Q: What does GFN1-xTB (tight binding) give for In2GaAlN4 (P3m1, #156) (P3m1-type order, 30% pairs of dissimilar atoms)?
A: The average volume per atom is 15 Å³/atom.

Q: What does GGA-PBE give for moissanite-6H (SiC)?
A: The lowest q = 0 optical phonon frequency ν_opt (minus sign if imaginary) is 140.5 cm⁻¹.

Task: estimate the r²SCAN result for high-temperature clinoenstatite (MgSiO3) (C2/c) (-1.5% biaxial strain in the (001) plane).
Answer: maximum distance from Mg to its first-shell neighbors 2.274 Å and strain perpendicular to the (001) plane 1.146 %

Task: estimate the DFT-LDA result for Al4GeO8 (C2/m).
Answer: electron effective mass m* 0.42 m₀

Q: What does HSE03 give for cubic BaTiO3?
A: The theoretical band gap E_g is 2.9 eV.
Experimentally, it has a band gap of 3.41 eV (thermal gap from high-temperature equilibrium conductivity (above 600 C), conductivity minimum vs PO2).

Task: estimate the GGA-PBE result for tetragonal TlS (I4/mcm) (at 4 GPa) (remark: doubtful: the gap is so narrow that the bands may be crossed or inverted).
Answer: theoretical band gap E_g 0.0 eV
In the lab, TlS (I4/mcm) at ambient pressure shows a band gap of 0.94 eV (thermal gap from electrical transport).

Q: What does PET-OMat-S (machine-learned potential) give for ordered Sn0.5Ge0.5Te (Cm, #8) (under biaxial strain of +0.75% in the (001) plane)?
A: The average volume per atom is 31 Å³/atom.

Q: What does GLLB-SC give for SrAl2ZrO6 (Imm2, #44) (at 6 GPa)?
A: The theoretical band gap E_g is 6.3 eV.